First-principles data

In3Hg5O4 (Cm) by DFT (PBEsol) -> mass density 9.208 g/cm³, mean NN distance 2.194 angstrom, a 6.193 angstrom, b-axis lattice constant 7.626 angstrom, cell length c 11.20 angstrom, lattice parameter β (conventional cell) 105.7 deg
V3TaO8 (Cmmm, orthorhombic) by DFT (PBE) -> mass density 6.048 g/cm³, mean NN distance 1.957 angstrom, a 6.552 angstrom, b-axis lattice constant 6.590 angstrom, cell length c 5.873 angstrom, ⟨dNN⟩ (V site, 6-fold coordination) 1.961 angstrom
bcc Ta, +0.8% uniaxial strain along [110] by r2SCAN meta-GGA -> mass density 16.56 g/cm³, mean NN distance 2.858 angstrom, minimum first-shell distance around Ta 2.858 angstrom, maximum first-shell bond length around tantalum 2.877 angstrom, mean transverse strain ε_trans -0.269 %; vs measured: unstrained Ta (Im-3m): density = 16.6 g/cm³ (bulk)
MoW (R-3m, rhombohedral) by r2SCAN meta-GGA -> mass density 14.29 g/cm³, mean NN distance 2.716 angstrom, a 2.994 angstrom, cell length c 12.56 angstrom, shortest interatomic distance involving W 2.716 angstrom
rock-salt CsCl (Fm-3m) by DFT (PBE) -> mass density 3.155 g/cm³, mean NN distance 3.538 angstrom, a 7.077 angstrom, ⟨dNN⟩ (Cs site, 6-fold coordination) 3.538 angstrom; vs measured: density = 3.23 g/cm³ (halite type, high-temperature phase), a = 7.1 Å (rock-salt, high-temperature phase, above 445 C)
AlGaInP3 (P3m1, trigonal) by DFT (PBEsol) -> mass density 3.843 g/cm³, mean NN distance 2.386 angstrom, a 3.952 angstrom, cell length c 9.723 angstrom, ⟨dNN⟩ (P site, 4-fold coordination) 2.426 angstrom
Ni3Cu3FeMn (P-4m2, tetragonal) by DFT (PBEsol) -> mass density 8.851 g/cm³, mean NN distance 2.498 angstrom, a 3.549 angstrom, cell length c 7.112 angstrom, ⟨dNN⟩ (Cu site, 12-fold coordination) 2.508 angstrom
Cu2InGaS4 (I-4) by DFT (PBEsol) -> mass density 4.696 g/cm³, mean NN distance 2.300 angstrom, a 5.373 angstrom, cell length c 10.78 angstrom, ⟨dNN⟩ (S site, 4-fold coordination) 2.332 angstrom
NiAuAg2In2 (P3m1) by DFT (PBEsol) -> mass density 11.40 g/cm³, mean NN distance 2.706 angstrom, a 4.555 angstrom, cell length c 5.683 angstrom, ⟨dNN⟩ (Ag site, 14-fold coordination) 3.001 angstrom
HfZrPb2O6 (P4/mmm, tetragonal) by DFT (PBEsol) -> mass density 9.217 g/cm³, mean NN distance 2.230 angstrom, a 4.126 angstrom, cell length c 8.255 angstrom, ⟨dNN⟩ (Hf site, 6-fold coordination) 2.060 angstrom
Ga2InN2As (P3m1, trigonal) by DFT (PBEsol) -> mass density 6.101 g/cm³, mean NN distance 2.096 angstrom, a 3.544 angstrom, cell length c 8.939 angstrom, ⟨dNN⟩ (N site, 4-fold coordination) 2.116 angstrom
HgZnMgTe3 (Imm2, orthorhombic) by DFT (PBEsol) -> mass density 5.852 g/cm³, mean NN distance 2.718 angstrom, a 4.466 angstrom, b-axis lattice constant 4.485 angstrom, cell length c 19.07 angstrom, ⟨dNN⟩ (Mg site, 4-fold coordination) 2.776 angstrom
Ga2SbBr (R-3m) by DFT (PBEsol) -> mass density 5.693 g/cm³, mean NN distance 2.856 angstrom, a 4.145 angstrom, cell length c 20.07 angstrom, ⟨dNN⟩ (Br site, 6-fold coordination) 3.066 angstrom
TaO2 (I41/amd, tetragonal) by r2SCAN meta-GGA -> mass density 9.995 g/cm³, mean NN distance 2.009 angstrom, a 4.017 angstrom, cell length c 8.769 angstrom, ⟨dNN⟩ (Ta site, 6-fold coordination) 2.056 angstrom; vs measured: TaO2 (phase not stated): density = 10 g/cm³ (tetragonal)
B1 CsF, +2% biaxial strain in the (001) plane by DFT (PBEsol) -> mass density 4.668 g/cm³, mean NN distance 2.940 angstrom, minimum first-shell distance around F 2.940 angstrom, maximum first-shell bond length around fluorine 3.032 angstrom, out-of-plane strain normal to (001) -1.098 %; vs measured: unstrained CsF (Fm-3m): density = 4.64 g/cm³ (single crystal)
BAlN2 (P3m1, trigonal) by DFT (PBE) -> mass density 3.271 g/cm³, mean NN distance 1.649 angstrom, a 2.870 angstrom, cell length c 4.682 angstrom, ⟨dNN⟩ (B site, 4-fold coordination) 1.687 angstrom
MgSiAs2O8 (Amm2, orthorhombic) by r2SCAN meta-GGA -> mass density 4.089 g/cm³, mean NN distance 1.715 angstrom, a 5.798 angstrom, b-axis lattice constant 6.396 angstrom, cell length c 7.232 angstrom, ⟨dNN⟩ (As site, 4-fold coordination) 1.697 angstrom
WSnO5 (I4mm, tetragonal) by r2SCAN meta-GGA -> mass density 4.871 g/cm³, mean NN distance 1.860 angstrom, a 5.297 angstrom, cell length c 9.295 angstrom, ⟨dNN⟩ (Sn site, 5-fold coordination) 1.985 angstrom
K2Te (Fm-3m), +1% biaxial strain in the (110) plane by DFT (PBE) -> mass density 2.414 g/cm³, mean NN distance 3.569 angstrom, minimum first-shell distance around Te 3.569 angstrom, maximum first-shell bond length around tellurium 3.596 angstrom, out-of-plane strain normal to (110) -0.783 %; vs measured: unstrained K2Te (Fm-3m): density = 2.5 g/cm³
Al4Cu2Co3Nb3 (C222, orthorhombic) by DFT (PBEsol) -> mass density 6.873 g/cm³, mean NN distance 2.551 angstrom, a 5.163 angstrom, b-axis lattice constant 8.257 angstrom, cell length c 7.827 angstrom, ⟨dNN⟩ (Nb site, 12-fold coordination) 2.707 angstrom
ZnCa5O6 (Amm2, orthorhombic) by r2SCAN meta-GGA -> mass density 3.236 g/cm³, mean NN distance 2.203 angstrom, a 4.726 angstrom, b-axis lattice constant 3.868 angstrom, cell length c 20.31 angstrom, ⟨dNN⟩ (Ca site, 5-fold coordination) 2.310 angstrom
ZnCuGd (Imm2, orthorhombic) by DFT (PBE) -> mass density 8.120 g/cm³, mean NN distance 2.715 angstrom, a 4.440 angstrom, b-axis lattice constant 7.054 angstrom, cell length c 7.475 angstrom, ⟨dNN⟩ (Gd site, 14-fold coordination) 3.182 angstrom
SnP (P63/mmc, hexagonal), started as wurtzite by DFT (PBE) -> mass density 4.745 g/cm³, mean NN distance 2.702 angstrom, a 4.680 angstrom, cell length c 5.525 angstrom, shortest interatomic distance involving Sn 2.702 angstrom; vs measured: SnP (hexagonal): density = 4.98 g/cm³ (298 K)
Al2CoNiRu (I4mm, tetragonal) by DFT (PBE) -> mass density 6.998 g/cm³, mean NN distance 2.483 angstrom, a 3.092 angstrom, cell length c 13.54 angstrom, ⟨dNN⟩ (Co site, 14-fold coordination) 2.727 angstrom
Ni9CoFeMn (P4mm, tetragonal) by DFT (PBE) -> mass density 8.656 g/cm³, mean NN distance 2.491 angstrom, a 3.544 angstrom, cell length c 10.66 angstrom, ⟨dNN⟩ (Co site, 12-fold coordination) 2.495 angstrom
WZr2TiSi4 (Pmm2, orthorhombic) by DFT (PBEsol) -> mass density 6.741 g/cm³, mean NN distance 2.583 angstrom, a 3.624 angstrom, b-axis lattice constant 7.388 angstrom, cell length c 4.844 angstrom, ⟨dNN⟩ (W site, 10-fold coordination) 2.747 angstrom
As2AlNP2 (P3m1, trigonal) by DFT (PBEsol) -> mass density 3.586 g/cm³, mean NN distance 2.255 angstrom, a 3.597 angstrom, cell length c 10.45 angstrom, average distance from the As site to its first coordination shell 2.221 angstrom
CoPdGe (P3m1) by DFT (PBE) -> mass density 9.376 g/cm³, mean NN distance 2.484 angstrom, a 2.868 angstrom, cell length c 5.919 angstrom, ⟨dNN⟩ (Ge site, 12-fold coordination) 2.693 angstrom
Ti2GeO6 (C2) by DFT (PBEsol) (remark: doubtful) -> mass density 2.853 g/cm³, a 9.249 angstrom, cell length c 5.950 angstrom, lattice parameter β (conventional cell) 92.39 deg
DyCo2Si2 (I4/mmm) by DFT (PBEsol) -> mass density 7.915 g/cm³, mean NN distance 2.392 angstrom, a 3.828 angstrom, cell length c 9.638 angstrom, ⟨dNN⟩ (Co site, 4-fold coordination) 2.246 angstrom; vs measured: a = 3.885, c = 9.748 Å (diffraction)
Sn2CaSrO6 (P4/mmm, tetragonal) by DFT (PBE) -> mass density 5.600 g/cm³, mean NN distance 2.212 angstrom, a 5.783 angstrom, cell length c 4.088 angstrom, ⟨dNN⟩ (Sn site, 6-fold coordination) 2.045 angstrom
GeSb2Te4 (I-4m2) by DFT (PBEsol) -> mass density 6.384 g/cm³, mean NN distance 2.968 angstrom, a 6.015 angstrom, cell length c 11.89 angstrom, ⟨dNN⟩ (Sb site, 6-fold coordination) 3.018 angstrom; vs measured: GeSb2Te4 (stable, layered, R-3m): density = 6.467 g/cm³ (calculated from lattice parameters)